First-principles data

Calculations on 3R-In2ZnS4 with HSE06+D3 yield a calculated minimum direct energy gap of 1.237 eV. In experiments on In2ZnS4 (R3m), the band gap is 2.86 eV (300 K, direct, allowed, optical).

With DD-PBE0, we obtain for wolframite-type NbScO4 a calculated minimum direct energy gap of 5.273 eV. In experiments on it, the band gap is 4.8 eV (monoclinic wolframite-type, powder, UV-vis diffuse reflectance).

Calculations on K2CsAsO4 (I-42m) (at 5 GPa) with HSE06 yield a calculated minimum direct energy gap of 5.800 eV.

Calculations on AlLuB2O6 (R-3) with HSE06 yield a calculated minimum direct energy gap of 7.904 eV.

With HSE06+D3(BJ), we obtain for AlSI (C2/m) a calculated minimum direct energy gap of 2.662 eV.

Calculations on Zn4S3Se (P-4m2) (at 16 GPa) with PBEsol yield a calculated minimum direct energy gap of 2.374 eV.

With RS-DDH, we obtain for PNO (I212121) (+1.6% uniaxial strain along [100], other dimensions held) a calculated minimum direct energy gap of 8.672 eV.

Calculations on BiTaO5 (C2/c) (lattice parameters set to VBiO5 values) with BLYP yield a calculated minimum direct energy gap of 1.229 eV.

With HSE06, we obtain for CdCu2SiS3Se (Cm) a calculated minimum direct energy gap of 2.091 eV and a hole eff. mass (directional harmonic avg.) of 0.487 m0.

With HSE06, we obtain for Zn3Hg2Cd3S8 (P3m1) (at 3 GPa) a calculated minimum direct energy gap of 1.675 eV.

Calculations on CaSc2TiO6 (R3) with GW (G0W0@HSE06) yield a calculated minimum direct energy gap of 6.086 eV.

With PBEsol, we obtain for GeHfO3 (R3m) a calculated minimum direct energy gap of 3.596 eV.

Calculations on Na2KCsTe2 (P-3m1) with HSE06 yield a calculated minimum direct energy gap of 2.828 eV.

Calculations on Zn3TeN4 (I-42m) with HSE06 yield a calculated minimum direct energy gap of 1.714 eV.

Calculations on AlGa3InAs2Sb3 (Cm) (at 3 GPa) with TASK yield a calculated minimum direct energy gap of 1.248 eV.

Calculations on Y2Ba2O5 (C2/m) with Hartree-Fock yield a calculated minimum direct energy gap of 12.33 eV.